Computed values

GGA-PBEsol run on orthorhombic barium metaniobate (BaNb2O6) [Pbam, No. 55], (100) surface, thickness t = 6.1 Å finished: computed smallest direct gap = 2.969 eV [measured: bulk BaNb2O6 (C2221): band gap 3.84 eV (powder, diffuse reflectance)]
HISS run on orthorhombic strontium tellurate (SrTeO4) [Pbcn, No. 60] finished: computed smallest direct gap = 5.417 eV
GGA-PBEsol run on monoclinic Cu2CdGeS3Te [Cm, No. 8], (010) surface, thickness t = 4.0 Å finished: computed smallest direct gap = 1.356 eV
evGW0@r2SCAN run on trigonal Al2Si2P3Br3 [P31m, No. 157] finished: computed smallest direct gap = 3.651 eV
r2SCAN+rVV10 run on monoclinic KHO [P21/c, No. 14], (010) surface, thickness t = 3.9 Å finished: computed smallest direct gap = 3.548 eV
HSE run on monoclinic Be2HgZn3S6 [C2, No. 5], (100) surface, thickness t = 16.7 Å finished: computed smallest direct gap = 3.209 eV
HSE run on CsRbOsO4 [I-4], (100) surface, 16.6 Å film finished: computed smallest direct gap = 2.322 eV
HSEsol run on orthorhombic Mg2ZnO3 [Cmc21, No. 36], (100) surface, thickness t = 14.7 Å finished: computed smallest direct gap = 4.071 eV